DFT results

compound	space group	system	theory	average volume per atom [Å^3/atom]	observed
Ti2VC3	I4/mmm	-	PET-MAD-S 1.6 (machine-learned potential)	10	-
bcc Nb	-	at 6 GPa	EAM (force field)	17	Nb (Im-3m) at ambient pressure: volume = 17.98 Å³/atom (diffraction)